First-principles data

| compound | symmetry | system | measured | functional | remark | result |
|---|---|---|---|---|---|---|
| Al₂W₃Zr₃C₄ | #164 | - | - | r2SCAN | - | unit-cell edge length a 3.139 Å; c-axis length 19.32 Å |
| AlNiPdHf | #187 | - | - | r2SCAN | - | unit-cell edge length a 4.156 Å; c-axis length 8.320 Å |
| SnHgCu₂Se₂Te₂ | #42 | - | - | r2SCAN | - | unit-cell edge length a 8.584 Å; unit-cell edge length b 8.607 Å; c-axis length 11.90 Å; mass density 6.494 g/cm³; mean distance to the closest neighbouring atom 2.534 Å; average distance from Hg to its 4 nearest neighbors 2.775 Å |
| Al₂Nb₃ | #127 | - | - | r2SCAN | - | unit-cell edge length a 6.999 Å; c-axis length 3.493 Å; mass density 6.457 g/cm³; mean distance to the closest neighbouring atom 2.603 Å; shortest interatomic distance 2.488 Å |
| W₇Ta | #200 | zirconium replacing tantalum, 1/8 substitution | - | r2SCAN | - | unit-cell edge length a 5.085 Å; mean distance between the dopant and its 12 nearest neighbours 2.875 Å; relative variation of the volume per atom 0.291 % |
| MnFeIr2Co2Ga2 | P-4m2 | - | - | r2SCAN | - | unit-cell edge length a 4.171 Å; c-axis length 5.896 Å |
| GaNi₆Fe₅ | #12 | - | - | PBEsol | - | unit-cell edge length a 12.19 Å; unit-cell edge length b 4.979 Å; c-axis length 4.312 Å; mass density 8.895 g/cm³; mean distance to the closest neighbouring atom 2.449 Å; conventional-cell β 90.26 degrees |
| AgMgSr₂ | #225 | lanthanum replacing strontium, 1/16 substitution | - | r2SCAN | - | unit-cell edge length a 8.069 Å; mean distance between the dopant and its 8 nearest neighbours 3.366 Å; relative variation of the volume per atom -0.783 % |
| Ag2Cu3Al5 | Cm | - | - | r2SCAN | - | unit-cell edge length a 12.38 Å; unit-cell edge length b 4.142 Å; c-axis length 7.220 Å; conventional-cell β 124.9 degrees |
| Zn₃Cd₂Se₅ | #160 | - | - | r2SCAN | - | unit-cell edge length a 4.124 Å; c-axis length 51.08 Å |
| Ni₃K₂Se₄ | #70 | - | a = 5.995, b = 10.468, c = 26.496 Å (cell quoted from ICSD, on the paper's own axes) | r2SCAN | - | unit-cell edge length a 6.006 Å; unit-cell edge length b 10.46 Å; c-axis length 26.76 Å; mass density 4.508 g/cm³; mean distance to the closest neighbouring atom 2.576 Å; shortest interatomic distance 2.316 Å |
| LT-PtTiGe | - | strontium replacing titanium, 1/8 substitution | - | r2SCAN | - | unit-cell edge length a 6.033 Å; mean distance between the dopant and its 4 nearest neighbours 2.790 Å; relative variation of the volume per atom 4.410 % |
| CuHf₃ | #123 | zinc replacing copper, 1/8 substitution | - | r2SCAN | - | unit-cell edge length a 3.150 Å; c-axis length 7.879 Å; mean distance between the dopant and its 12 nearest neighbours 2.944 Å; relative variation of the volume per atom 0.551 % |
| Ru₂SrO₆ | #162 | - | a = 5.207, c = 5.222 Å (7.5 K, neutron powder diffraction) | r2SCAN | - | unit-cell edge length a 5.257 Å; c-axis length 5.117 Å |
| Nb₅Ge₃ | #69 | iridium replacing germanium (10-fold site), 1/12 substitution | - | r2SCAN | - | unit-cell edge length a 9.469 Å; unit-cell edge length b 9.480 Å; c-axis length 12.00 Å; mean distance between the dopant and its 10 nearest neighbours 2.802 Å; relative variation of the volume per atom 0.209 % |
| Ta3Nb5Pb | Imm2 | - | - | r2SCAN | doubtful: the cells may differ in a second way, such as a distortion that only some of them made, so their differences needn't come from the stated change | unit-cell edge length a 3.431 Å; unit-cell edge length b 9.597 Å; c-axis length 10.25 Å |
| Mo₇Nb₉ | #221 | vanadium replacing niobium (next to 7 Mo and 1 Nb), 1/18 substitution | - | r2SCAN | - | unit-cell edge length a 6.437 Å; mean distance between the dopant and its 8 nearest neighbours 2.756 Å; relative variation of the volume per atom -0.829 % |
| MoTi₄C₅ | #166 | zirconium replacing titanium (site 1 of 2), 25% Zr-doped | - | r2SCAN | - | unit-cell edge length a 3.116 Å; c-axis length 38.28 Å; mean distance between the dopant and its 6 nearest neighbours 2.291 Å; relative variation of the volume per atom 5.684 % |
| Al₃InP₃Sb | #160 | magnesium replacing aluminum (next to 4 P), 1/12 substitution | - | r2SCAN | - | unit-cell edge length a 4.059 Å; c-axis length 40.43 Å; mean distance between the dopant and its 4 nearest neighbours 2.519 Å; relative variation of the volume per atom 0.692 % |
| PbO₂ | #62 | silicon replacing lead, 1/8 substitution | - | r2SCAN | - | unit-cell edge length a 8.223 Å; unit-cell edge length b 3.402 Å; c-axis length 5.603 Å; mean distance between the dopant and its 7 nearest neighbours 2.019 Å; relative variation of the volume per atom -3.134 % |
| Li₃HTeO₄ | #11 | - | - | r²SCAN+D3(BJ) | - | unit-cell edge length a 5.375 Å; unit-cell edge length b 6.287 Å; c-axis length 6.516 Å |
| GaIn₃P₂Sb₂ | #6 | aluminum replacing indium (site 1 of 3), 1/12 substitution | - | r2SCAN | - | unit-cell edge length a 7.446 Å; unit-cell edge length b 4.301 Å; c-axis length 7.538 Å; mean distance between the dopant and its 4 nearest neighbours 2.535 Å; relative variation of the volume per atom -1.320 % |
| Rh₅TiSc₂B₂ | #127 | phosphorus replacing boron, 1/8 substitution | - | r2SCAN | - | unit-cell edge length a 9.261 Å; c-axis length 3.171 Å; mean distance between the dopant and its 6 nearest neighbours 2.346 Å; relative variation of the volume per atom 1.580 % |
| ZnHgMg₂S₄ | #156 | cadmium replacing mercury, 1/4 substitution | - | r2SCAN | - | unit-cell edge length a 3.993 Å; c-axis length 13.11 Å; mean distance between the dopant and its 4 nearest neighbours 2.515 Å; relative variation of the volume per atom -0.148 % |